DFT results

With r2SCAN meta-GGA, we obtain for Y substituting for Sr in SrPd2Ge2 (space group I4/mmm) (1 in 5) a substitution energy of -0.3 eV. Calculations on the (001) surface of Nb5Te4 (space group I4/m) (7.3 Å slab) with DFT-LDA yield a work function of 4.1 eV. Calculations on MoPO5 (space group P4/n) with DFT (PBEsol) yield a largest spin moment on one atom of 0.816 μB. With DFT (PBEsol), we obtain for Cd4Zn2Te3S3 (space group C2) a longitudinal speed of sound in a polycrystal of 3.777 km/s, a transverse speed of sound in a polycrystal of 1.840 km/s and an elastic Debye temperature of 205.1 K. With DFT (PBEsol), we obtain for the (10-10) surface of 2H-Ge (d_slab = 10.4 Å, hydrogen termination) a distance between the film's outermost nuclei other than H of 7.988 Å and a shortest distance between two atoms other than H of 2.445 Å. With DFT (PBEsol), we obtain for the (0001) surface of Ni3Sn-type Ti3In (4.7 Å slab) a work function of 4.3 eV. Calculations on a substitutional Se impurity at the Sb site (site 1 of 2) in In3As2Sb (space group Pm) (1 out of 4) with DFT (PBE) yield a lattice constant a of 7.789 Å, a lattice constant b of 4.474 Å, a lattice constant c of 10.93 Å, a mean distance from the doped site to its 4 nearest neighbours of 2.814 Å and a change in volume per atom of -0.246 %. Calculations on the (110) surface of FeNi2 (space group Pmmm) (6.0 Å slab) with DFT (PBEsol) yield a surface energy of 2.3 J/m2. Calculations on the (100) surface of WMoSi4 (space group C2/m) (7.9 Å slab) with DFT (PBEsol) (remark: doubtful: it includes the strain energy of another functional's geometry) yield a surface energy of 2.6 J/m2. Calculations on a substitutional Se impurity at the Cl site (site 2 of 4) in BaMgF2Cl2 (space group Cm) (1 out of 8) with DFT (PBE) yield a lattice constant a of 18.70 Å, a lattice constant b of 4.138 Å, a lattice constant c of 6.995 Å, a mean distance from the doped site to its nearest neighbour of 2.630 Å and a change in volume per atom of 0.787 %. With PBEsol+D3, we obtain for CsRbTl2Cl6 (space group F-43m) a hole mass (harmonic mean over directions) of 0.606 m_e. Calculations on the (110) surface of SrCaTe2 (space group P4/mmm) (16.2 Å slab) with r2SCAN meta-GGA yield a mean distance to the nearest neighbour of 3.225 Å, a distance between the film's outermost nuclei of 13.41 Å and a shortest distance between two atoms of 3.115 Å. Experiment gives LaTe (Fm-3m) a volume of 32.91 Å³/atom (diffraction). Calculations on rock-salt LaTe (space group Fm-3m) with DFT (PBE) yield a volume of 34 Å³/atom. With r2SCAN meta-GGA, we obtain for a neutral Al vacancy (next to 1 As and 3 P) in Al2PAs (space group R3m) (28-atom cell, from the pure elements) (remark: doubtful: it includes the strain energy of another functional's geometry) a formation energy of 5.4 eV. Calculations on CsRbTl2Bi4O8 (space group C2) with DFT (PBE) yield a volume of 25 Å³/atom. With HSE06@PBE, we obtain for a sheet of InGaS2 (space group P-3m1) (1 layer) a theoretical band gap of 2.8 eV. With DFT-LDA, we obtain for a 2D slab of YCl (space group R-3m) (2 layers thick) a cleavage energy of 0.2 J/m2. Calculations on MnBi2Te4 (space group R-3m) with AM05 (remark: not the ground state) yield a magnetic moment of 0.7 μB/atom. Calculations on Y2ScAlN4 (space group P2/m) with revPBE yield a hole mass (harmonic mean over directions) of 0.367 m_e. Calculations on a neutral vacant Si site (next to 4 Co) in Co2NiSi6 (space group P-3m1) (relative to the pure elements, supercell of 36 atoms) with DFT (PBEsol) yield a formation energy of 2.8 eV. Calculations on the (001) surface of B33 HfNi (12.0 Å slab) with DFT (PBEsol) yield a surface energy of 2.2 J/m2. With r2SCAN meta-GGA, we obtain for neutral interstitial K in K4Br3Cl (space group Im-3m) (relative to the pure elements, supercell of 32 atoms) (remark: doubtful: it includes the strain energy of another functional's geometry) a formation energy of 3.5 eV. Calculations on In2Ga3AlSbAs5 (space group Cm) with DFT (PBEsol) yield a lattice constant a of 15.48 Å, a lattice constant b of 4.128 Å and a lattice constant c of 9.940 Å. With r2SCAN+D3(BJ), we obtain for a 2D slab of NbOI2 (space group C2) (3 layers thick) a cleavage energy of 0.3 J/m2. With r2SCAN meta-GGA, we obtain for a slab cut parallel to the (001) plane of TiSi2 (about 8 Å thick, with hafnium in place of the outermost titanium) a density of states within about 0.2 eV of the Fermi level of 0.478 states/eV per atom. Calculations on Li2MnCoP2 (space group P-4m2) with r2SCAN meta-GGA (remark: doubtful) yield a density of states within about 0.4 eV of the Fermi level of 0.490 states/eV per atom. Calculations on Rb2SnF6 (space group P-3m1) with CHGNet 0.3.0+D3(BJ) (machine-learned potential) yield a volume of 18 Å³/atom. When ScN (Fm-3m) is measured, the bulk modulus is 221 GPa (powder, synchrotron XRD in a diamond anvil cell to 53.9 GPa). With PET-OMAD-S+D3(BJ) (machine-learned potential), we obtain for rock-salt ScN (space group Fm-3m) a bulk modulus of 205 GPa. Calculations on the (100) surface of InGaSTe (space group Pmn2_1) (8.2 Å slab) with DFT (PBEsol) yield an ionization potential of 5.4 eV. Calculations on a substitutional Cl impurity at the S site (site 2 of 3) in WNbS3Te (space group P3m1) (1 out of 12) with DFT (PBE) (remark: doubtful) yield a density of states within about 0.4 eV of the Fermi level of 0.626 states/eV per atom. With LDA (VWN), we obtain for a 2D slab of FeI2 (space group P-3m1) (1 ML) (remark: not the ground state) a theoretical band gap of 0.0 eV. Calculations on the (11-20) surface of K4ZnAs2 (space group R-3m) (5.7 Å slab) with PBE0@PBE yield a theoretical smallest direct gap of 1.734 eV.